At the r²SCAN level, PtNi2Si4 [R-3m] (at 9 GPa) shows a calculated energy band gap of 0.00 eV.
At the HSE06 level, ordered Mg0.25Cd0.25Hg0.5Se [Pm] (on the lattice of MgCdHg2S4) (remark: doubtful: a control may not isolate what it is meant to, or may not be quite as described) shows a calculated energy band gap of 1.48 eV.
According to r²SCAN+D3(BJ), As4S3O [P1] (-3% biaxial strain in the (001) plane) has a calculated energy band gap of 0.84 eV.
At the DSH+SOC level, YTaN2O [Ima2] shows a calculated energy band gap of 2.09 eV. In the lab, YTaN2O (alloy, Pnma) shows a band gap of 2.1 eV (diffuse reflectance).
At the HSE06 level, Ta2NbPd [P4/mmm] shows a calculated energy band gap of 0.00 eV.
At the GGA-PBEsol level, Ir2Pt [I4/mmm] shows a calculated energy band gap of 0.00 eV.
According to HSE06, L10 CoPt [P4/mmm] (+2% uniaxial strain along [001], other dimensions held) has a calculated energy band gap of 0.00 eV. In experiments on unstrained CoPt (phase not stated), the band gap is 0 eV (metallic, no gap).
According to r²SCAN+D3(BJ), BaLa [Cmmm] has a calculated energy band gap of 0.00 eV.
At the GGA-PBEsol level, ordered MgSi0.5Ge0.5Bi2 [I-4] shows a calculated energy band gap of 0.00 eV.
According to HSE06, Ti2MoAlN2 [Imm2] (at 12 GPa) has a calculated energy band gap of 0.00 eV.
According to N12, Ba2PbSnSe3S [Pm] (-1% uniaxial strain along [001]) has a calculated energy band gap of 1.34 eV.
According to TASK, Mg2AgAlS4 [I-42m] has a calculated energy band gap of 4.21 eV.